{"compound": "Pb3Cd2Se5", "space_group": "C2/m, monoclinic", "system": "(001) plane strained biaxially by -1%", "method": "DFT (r2SCAN)", "unit-cell edge length a [Å]": 13.06, "unit-cell parameter b [Å]": 6.005, "lattice constant c [Å]": 9.400, "D_calc [g/cm^3]": 7.752, "mean distance to the closest neighbouring atom [Å]": 2.853, "minimum first-shell coordination distance d_min of Cd [Å]": 2.760}
{"compound": "Ba2ScTaO6", "space_group": "P4/mmm, tetragonal", "system": "(110) plane strained biaxially by +0.5%", "method": "PET-OMat-S (machine-learned potential)", "atomic volume [Å^3/atom]": 14.5}
{"compound": "SrZnSn2O6", "space_group": "P4/mmm, tetragonal", "method": "DFT (r2SCAN)", "formation enthalpy [eV atom⁻¹]": -1.73}
{"compound": "Li2TaNbO6", "space_group": "R-3", "system": "+2.4% uniaxial strain along [1-100]", "method": "DFT (r2SCAN)", "remark": "doubtful", "electron band mass [m₀]": 0.64}
{"compound": "baddeleyite-type titanium(IV) oxide", "space_group": "P21/c, monoclinic", "method": "DFT-PBE", "formation enthalpy [eV atom⁻¹]": -3.01, "measured": "TiO2 (phase not stated): formation enthalpy = -944.7 kJ/mol (298 K)"}
{"compound": "AgCu2Sn", "space_group": "Amm2, orthorhombic", "system": "(100) plane strained biaxially by +1%", "method": "DFT-PBEsol", "atomic volume [Å^3/atom]": 15.6}
{"compound": "CaGaSnH", "space_group": "P3m1, trigonal", "method": "DFT-PBE", "remark": "doubtful: the gap is so narrow that the bands may be inverted", "hole conductivity effective mass (directional harmonic mean) [m₀]": 0.073}
{"compound": "palladium disulfide", "space_group": "Pbca, orthorhombic", "system": "+2% biaxial strain parallel to (001), zero out-of-plane strain", "method": "PBE+D3(BJ)", "electronic DOS in a window of about ±0.4 eV centered on the Fermi energy [states/eV per atom]": 0.233, "mean in-plane stress σ∥ (positive = tensile) [GPa]": 4.467}
{"compound": "GeBiSbS4", "space_group": "R3m, rhombohedral", "method": "rev-vdW-DF2", "electron band mass [m₀]": 0.23}
{"compound": "BiSb3Te6", "space_group": "R3m, rhombohedral", "system": "(0001) plane strained biaxially by -0.5%", "method": "PBE+D3(BJ)", "atomic volume [Å^3/atom]": 31.8}
{"compound": "BiSbO3", "space_group": "R-3", "method": "MS2", "electron band mass [m₀]": 0.76}
{"compound": "Zn6GaAl3O12", "space_group": "Cm, monoclinic", "method": "mBJ", "electron band mass [m₀]": 0.39}
{"compound": "BiNbI8", "space_group": "C2/m, monoclinic", "method": "PBE+D3(BJ)", "formation enthalpy [eV atom⁻¹]": -0.73}
{"compound": "Sr2HfTiO6", "space_group": "Pmm2, orthorhombic", "system": "(010) plane strained biaxially by +1.5%", "method": "DFT-PBEsol", "electron band mass [m₀]": 1.99}
{"compound": "carborundum", "space_group": "P63/mmc, hexagonal", "system": "ε_[11-20] = -1%, uniaxial", "method": "DFT (LDA)", "remark": "without LO-TO splitting", "highest optical phonon frequency at Γ [cm-1]": 786, "measured": "unstrained SiC (3-layer polytype, F-43m): highest zone-centre phonon = 795 cm⁻¹ (Raman)"}
{"compound": "NiAg2Cu4", "space_group": "I4mm, tetragonal", "system": "(001) plane strained biaxially by -1.5%", "method": "PET-OMat-S (machine-learned potential)", "strain energy Es [meV per atom]": 0.426, "mean in-plane stress σ∥ (positive = tensile) [GPa]": -0.356}